Computed values

compound; space group; functional; bulk elastic modulus [GPa]; lab value
cubic ordered Ca0.5Sr0.5SnO3; Fm-3m; PW91; 150; -
monoclinic yttrium scandium nitride (YScN2); Cm; PET-MAD-S 1.6 (machine-learned potential); 161; -
monoclinic scandium gallium nitride (ScGa5N6); Cm; GFN1-xTB (tight binding); 103; -
SrAgAs; P63/mmc; LDA; 63; -
GaAl5N4As2; P3m1; PET-OMAD-S (machine-learned potential); 122; -
B2NP; P-6m2; LDA; 97; -
Fe3Ni5Zn2; P4/mmm; PET-OMat-S (machine-learned potential); 161; -
cubic osmium oxide (OsO3); Pm-3m; PET-OMAD-S (machine-learned potential); 228; -
tetragonal yttrium iron silicide (YFe2Si2); I4/mmm; GGA-PBEsol; 154; -
cubic Rh2CuP2I2; F-43m; MACE-MPA-0 (machine-learned potential); 51; -
monoclinic Hg3S2Se; C2; PBE+D3(BJ); 25; -
cubic Mn; Fm-3m; r²SCAN; 309; Mn (I-43m): bulk modulus = 131 GPa (powder, X-ray diffraction in a diamond anvil cell to 42 GPa)
AlB2-type HfB2; P6/mmm; PET-OMAD-S (machine-learned potential); 226; bulk modulus = 282 GPa (powder, radial X-ray diffraction under pressure)
tetragonal silver titanium cobalt carbide (AgTiCo6C2); P4/mmm; GGA-PBEsol; 249; -
orthorhombic lead tin sulfide (Pb3SnS4); Cmmm; PET-OMat-S (machine-learned potential); 53; -
CsCl-type AlIr; -; GGA-PBEsol; 249; -
cubic ordered In0.75Ga0.25Sb; P-43m; PET-OMAD-S (machine-learned potential); 42; -
trigonal ordered Cd0.5Zn0.5Te; P3m1; PET-OMAD-S (machine-learned potential); 43; -
cubic FeSr2TeO6; Fm-3m; PET-OMat-S (machine-learned potential); 119; -
cubic barium tantalum oxide (BaTaO3); Pm-3m; MACE-MPA-0 (machine-learned potential); 162; -
CsCl-type LaIn; Pm-3m; r2SCAN+rVV10; 54; -
NaAgS; I4/mmm; GGA-PBE; 22; -
rock-salt YAs; -; GGA-PBE; 77; -
BTaO4; I41/amd; GGA-PBEsol; 291; -